compound & space group & case & lab value & method & remark & result \\
\hline
ZnAlSbTe & R3m & - & - & PBEsol & - & average electron effective mass 0.11 m_0 \\
CdNiC₂O₆ & R3̄ & +1% biaxial strain in the (0001) plane & - & HSE06 & - & largest on-site spin moment 1.781 μB; E_strain 1.532 meV/atom; mean in-plane stress σ∥ (positive = tensile) 2.382 GPa \\
ZrNbAl3Ga & R3m & - & - & PBEsol & - & formation energy -0.43 eV/atom \\
InBiO₄ & P2/c & - & - & r2SCAN & - & computed electronic band gap 0.23 eV \\
Sc2HfSe4 & Cmmm & on the lattice of Sc2HfS4 & - & SevenNet-0 (machine-learned potential) & without LO-TO splitting & highest-frequency Γ mode without LO–TO splitting 275 cm-1 \\
CsAu & Fm3̄m & - & - & PBEsol & without LO-TO splitting & highest-frequency Γ mode without LO–TO splitting 55 cm-1 \\
EuCu₂Sn₂ & C2/m & - & - & r²SCAN+SOC & - & net magnetization 1.36 μB per atom \\
delta-AuSn & - & -2.4% biaxial strain in the (0001) plane & unstrained AuSn (P63/mmc): volume = 22.35 Å³/atom (diffraction) & PET-OMat-S (machine-learned potential) & - & atomic volume 23.2 Å³/atom \\
Zn₂Sc₂Zr & I4/mmm & - & - & HSE06 & - & lowest Γ-point phonon frequency excluding acoustic modes (imaginary reported as negative) 101.6 cm-1 \\
Co₂Si & Fm3̄m & +2% biaxial strain in the (001) plane, other dimensions held & - & PBEsol & - & density of electronic states g(E) within roughly 0.2 eV on either side of the Fermi level 1.474 states/eV per atom; mean magnitude of the group velocity on the Fermi surface 2.896 10⁵ m/s; spin polarization near the Fermi level -41.57 %; largest on-site spin moment 0.302 μB; E_strain 13.02 meV/atom; mean in-plane stress σ∥ (positive = tensile) 8.310 GPa \\
CdSiN₂ & I4̄2d & -0.75% biaxial strain in the (001) plane & - & r2SCAN & - & atomic volume 11.8 Å³/atom \\
Hg2ZnSe2Te & I-4m2 & - & - & revPBE0 & - & atomic volume 29.5 Å³/atom \\
Hg4At3Br5 & Cm & - & - & r²SCAN+D3(BJ) & - & atomic volume 36.4 Å³/atom \\
InGaSSe₂ & R3m & - & - & r2SCAN & doubtful & mean high-frequency relative permittivity 6.683; long-wavelength index of refraction (isotropic average) 2.585 \\
LiBSe₂ & I4̄2d & - & - & PBEsol & without LO-TO splitting & highest-frequency Γ mode without LO–TO splitting 613 cm-1 \\
B2 MnPd & Pm-3m & +5.4% shear strain between [110] and [001] & - & PBEsol & not the ground state; without LO-TO splitting & highest-frequency Γ mode without LO–TO splitting 234 cm-1 \\
La2N & P4/mmm & on the lattice of La2O & - & PBEsol & - & basal-plane ρλ 10.62 10⁻¹⁶ Ω m²; bulk resistivity × MFP, c direction 11.04 10⁻¹⁶ Ω m² \\
GaBF₄ & I4̄2m & - & - & r2SCAN & - & computed electronic band gap 5.22 eV \\
CsPbInCl₆ & P312 & -2.4% uniaxial strain along [11-20] & - & r²SCAN+rVV10 & - & computed electronic band gap 3.84 eV \\
ScCo4Zn & F-43m & - & - & LDA & - & density of electronic states g(E) within roughly 0.2 eV on either side of the Fermi level 1.420 states/eV per atom; spin polarization near the Fermi level -62.51 %; largest on-site spin moment 1.103 μB \\
Ga₂Al₅As₄Sb₃ & R3m & - & - & HSE06 & - & computed Eg (direct) 0.543 eV; harmonic average of the effective mass of holes over crystal directions 0.220 m_0 \\
ZnSiP2 & Pna21 & - & ZnSiP2 (I-42d): electronic permittivity = 9.4 (in the basal plane), refractive index = 3.31 (at 600 nm, in the basal plane, 300 K) & PBEsol & - & lowest Γ-point phonon frequency excluding acoustic modes (imaginary reported as negative) 81.06 cm-1; mean high-frequency relative permittivity 10.77; long-wavelength index of refraction (isotropic average) 3.281 \\
InGaAsSb & P4mm & +0.75% biaxial strain in the (001) plane & - & r2SCAN & - & length of lattice vector a 3.890 Å; lattice parameter c 6.938 Å; ρ_calc 6.028 g/cm3; avg. NN distance rNN 2.657 Å; shortest bond length from Ga to its first coordination sphere 2.716 Å; longest Ga–neighbour distance in the first coordination sphere 2.793 Å \\
InMgF₃ & Pm3̄m & - & - & LDA & - & atomic volume 12.7 Å³/atom \\
Nb₃WC₂N₂ & Pmm2 & - & - & PET-OMat-S (machine-learned potential) & - & lowest Γ-point phonon frequency excluding acoustic modes (imaginary reported as negative) -96.56 cm-1 \\
Fr₂MoCuI₆ & Fm3̄m & at 0.5 GPa & - & PBEsol+U & not the ground state & atomic volume 35.3 Å³/atom \\
ScRhAu4 & C2/m & - & - & PBEsol & - & lowest Γ-point phonon frequency excluding acoustic modes (imaginary reported as negative) 53.90 cm-1; total EPC strength λ 0.291; 300 K electron mean free path 8.329 nm \\
La₂ScZn & P4mm & - & - & HSE06 & doubtful: it relaxed to a cell whose proportions differ from the given one's by over 8% & formation energy -0.14 eV/atom \\
double perovskite Ba₂CaWO₆ & Fm3̄m & - & highest zone-centre phonon = 838 cm⁻¹ (powder, Raman) & r2SCAN & without LO-TO splitting & highest-frequency Γ mode without LO–TO splitting 841 cm-1 \\
MgCd₄SeTe₄ & Imm2 & on the lattice of MgZn4SeTe4 & - & HSE06 & - & computed Eg (direct) 2.177 eV \\
MgZnO₂ & P4/nmm & - & Mg0.5Zn0.5O (alloy): band gap = 4.5 eV (film, metastable solid solution) & revM11 & - & computed electronic band gap 9.87 eV \\
WNi4 & I4/m & - & - & BEEF-vdW & - & density of electronic states g(E) within roughly 0.4 eV on either side of the Fermi level 1.056 states/eV per atom \\